Computed values

SrB4O7 in Pmn21; G0W0 with the Bethe-Salpeter equation (from r2SCAN) (remark: estimated for the indirect exciton, with the direct one at 9.98 eV); calculated optical bandgap at the G0W0/BSE level 9.59 eV; vs measured: optical gap = 10.33 eV (orthorhombic Pmn21, optical absorption edge)
lithium magnesium niobium oxide LiMgNbO₄ in P4₁22, No. 91; G0W0 with the Bethe-Salpeter equation (from r2SCAN); calculated optical bandgap at the G0W0/BSE level 4.80 eV; lowest zero-momentum exciton energy E_X (G0W0/BSE) 4.84 eV; calculated binding energy of the exciton associated with the optical gap 1.50 eV
C14H6N6Se in P-1; G0W0 with the Bethe-Salpeter equation (from r2SCAN); calculated optical bandgap at the G0W0/BSE level 1.22 eV; lowest zero-momentum exciton energy E_X (G0W0/BSE) 1.24 eV; calculated binding energy of the exciton associated with the optical gap 0.53 eV
INTh in P4/nmm, No. 129; G0W0 with the Bethe-Salpeter equation (from r2SCAN) (remark: estimated for the indirect exciton, with the direct one at 4.14 eV); calculated optical bandgap at the G0W0/BSE level 3.99 eV
C₁₆H₈N₄Se in P2₁, No. 4; G0W0 with the Bethe-Salpeter equation (from r2SCAN); calculated optical bandgap at the G0W0/BSE level 0.67 eV; lowest zero-momentum exciton energy E_X (G0W0/BSE) 0.69 eV; calculated binding energy of the exciton associated with the optical gap 0.46 eV
γ-Li₃O₄P; G0W0 with the Bethe-Salpeter equation (from r2SCAN); calculated optical bandgap at the G0W0/BSE level 8.49 eV; lowest zero-momentum exciton energy E_X (G0W0/BSE) 8.49 eV; calculated binding energy of the exciton associated with the optical gap 1.29 eV; vs measured: band gap = 8.0 eV (γ, single crystal)
M-NbO₄Y; G0W0 with the Bethe-Salpeter equation (from r2SCAN) (remark: estimated for the indirect exciton, with the direct one at 4.95 eV); calculated optical bandgap at the G0W0/BSE level 4.82 eV; vs measured: band gap = 4.4 eV (transmittance)
C16H2O6N16Se18S2 in P-1; G0W0 with the Bethe-Salpeter equation (from r2SCAN); calculated optical bandgap at the G0W0/BSE level 2.36 eV; lowest zero-momentum exciton energy E_X (G0W0/BSE) 2.36 eV; calculated binding energy of the exciton associated with the optical gap 0.17 eV; binding energy E_b of the lowest singlet exciton (G₀W₀ bands) 0.17 eV
STAS (Al₃O₁₄Si₂Sr₃Ta); G0W0 with the Bethe-Salpeter equation (from r2SCAN); calculated optical bandgap at the G0W0/BSE level 5.69 eV; lowest zero-momentum exciton energy E_X (G0W0/BSE) 5.73 eV; calculated binding energy of the exciton associated with the optical gap 1.84 eV
Be₅O₂₄Si₆Zn₇ in P1, No. 1; G0W0 with the Bethe-Salpeter equation (from r2SCAN); calculated optical bandgap at the G0W0/BSE level 6.30 eV; lowest zero-momentum exciton energy E_X (G0W0/BSE) 6.34 eV
palmierite-type Ba₃O₈V₂; G0W0 with the Bethe-Salpeter equation (from r2SCAN) (remark: estimated for the indirect exciton, with the direct one at 4.22 eV); calculated optical bandgap at the G0W0/BSE level 4.03 eV; vs measured: band gap = 3.57 eV (powder, UV-vis diffuse reflectance)
Ca₃F₂Nb₄O₁₂ in R-3m, No. 166; G0W0 with the Bethe-Salpeter equation (from r2SCAN) (remark: estimated for the indirect exciton, with the direct one at 4.04 eV); calculated optical bandgap at the G0W0/BSE level 3.70 eV